Crystal  Space group  System  experimental value  Functional  Remark  Result
hexagonal AgScO2  #194  -  -  DFT (PBE)  -  length of lattice vector a 3.241 Å; unit-cell edge length c 12.46 Å; ρ 5.413 g/cm^3; nearest-neighbor distance averaged over all atoms 2.100 Å
trigonal HgCdTe2  #156  +2% biaxial strain in the (0001) plane  -  PET-OMat-S+D3(BJ) (machine-learned potential)  -  mean atomic volume 35.8 Å^3/atom
BaSrTiSnO6  Pmmm  +2.4% biaxial strain in the (100) plane  -  DFT-LDA  -  computed smallest valence-to-conduction band gap at the same k-point 2.887 eV
hexagonal Sn2Mo  #180  -  -  HSE06 hybrid DFT  doubtful: the step to a band edge, which was taken from another method's bands, may not hold here  computed smallest valence-to-conduction band gap at the same k-point 0.893 eV
monoclinic MoWS3Se  #8  -  -  PBE+D3(BJ)  -  shortest center-to-vertex distance in the W coordination polyhedron 2.395 Å; longest W bond length in the first coordination shell 2.527 Å
C15 Laves phase Pd2Ba  -  +2.4% biaxial strain in the (001) plane, other dimensions held  -  DFT (PBEsol)  -  strain energy Es 12.36 meV atom⁻¹; avg. in-plane stress (+ = tension) 4.003 GPa
monoclinic MnCdSe2  #8  -  -  PBE0  -  magnetic moment 0.00 μ_B/atom
orthorhombic TiZrN  #31  -  -  DFT (PBEsol)  -  mean density of states in a window of roughly ±0.2 eV centred on EF 0.515 states/eV per atom; orientationally averaged unscreened plasma frequency 3.695 eV; bulk resistivity × MFP, directional mean 13.86 10⁻¹⁶ Ω m²
monoclinic GaIn4BP6  #8  -  -  DFT-LDA  -  mean atomic volume 21.4 Å^3/atom
YTaO4  Cmmm  -  YTaO4 (P2/c): volume 12.22 Å³/atom (diffraction)  DFT (PBEsol)  -  mean atomic volume 13.1 Å^3/atom
InCrBr3  P21/c  -  -  DFT (PBE)  -  maximum local spin moment 3.404 μB
monoclinic In6TeSSe4  #8  -  -  SevenNet-l3i5+D3(BJ) (machine-learned potential)  -  mean atomic volume 27.0 Å^3/atom
tetragonal TaAlBa2O6  #123  -  -  DFT (PBE)  -  mean atomic volume 13.2 Å^3/atom
monoclinic Ge3Si13  #6  +0.75% biaxial strain in the (001) plane  -  DFT (PBE)  doubtful  effective mass of electrons 0.27 mₑ
CrMoN2  P-3m1  +2.25% uniaxial strain along [1-100], other dimensions held  -  DFT (PBEsol)  -  nearest-neighbor distance averaged over all atoms 2.065 Å; shortest center-to-vertex distance in the N coordination polyhedron 2.034 Å; longest N bond length in the first coordination shell 2.167 Å
CaO  -  -  smallest direct gap 7.08 eV (assigned to Γ though others put the least direct gap at X, at an unstated temperature)  HSE06 hybrid DFT  -  computed smallest valence-to-conduction band gap at the same k-point 5.748 eV